DFT results

1. NaBiHgF6 [P3, No. 143]: r2SCAN with spin–orbit coupling r²SCAN energy gap with spin-orbit interaction 3.57 eV
2. YInI4 [C2/m, No. 12]: r2SCAN with spin–orbit coupling r²SCAN energy gap with spin-orbit interaction 1.35 eV
3. C24H20BrNO3 [P1, No. 1]: r2SCAN with spin–orbit coupling r²SCAN energy gap with spin-orbit interaction 4.27 eV
4. La4Ti3O12 [P-1, No. 2]: r2SCAN with spin–orbit coupling r²SCAN energy gap with spin-orbit interaction 3.63 eV [expt.: La4Ti3O12 (R-3): band gap = 3.9 eV (powder, diffuse reflectance)]
5. TlCaZrF7 [Cmcm, No. 63]: r2SCAN with spin–orbit coupling r²SCAN energy gap with spin-orbit interaction 5.61 eV
6. Mg2Ga2Se2S3 [P-3m1, No. 164]: r2SCAN with spin–orbit coupling r²SCAN energy gap with spin-orbit interaction 1.98 eV
7. KAgZrF6 [P312, No. 149]: r2SCAN with spin–orbit coupling r²SCAN energy gap with spin-orbit interaction 3.77 eV
8. NaGeS2 [P2/m, No. 10]: r2SCAN with spin–orbit coupling r²SCAN energy gap with spin-orbit interaction 1.38 eV
9. RbSrBO3 [P6_3/mmc, No. 194]: r2SCAN with spin–orbit coupling r²SCAN energy gap with spin-orbit interaction 3.76 eV
10. YOAt [P4/nmm, No. 129]: r2SCAN with spin–orbit coupling r²SCAN energy gap with spin-orbit interaction 2.48 eV
11. C14H16N2O8Zn [P-1]: r2SCAN with spin–orbit coupling r²SCAN energy gap with spin-orbit interaction 2.05 eV
12. C2H3N5O2 [P2_1/c, No. 14]: r2SCAN with spin–orbit coupling r²SCAN energy gap with spin-orbit interaction 3.63 eV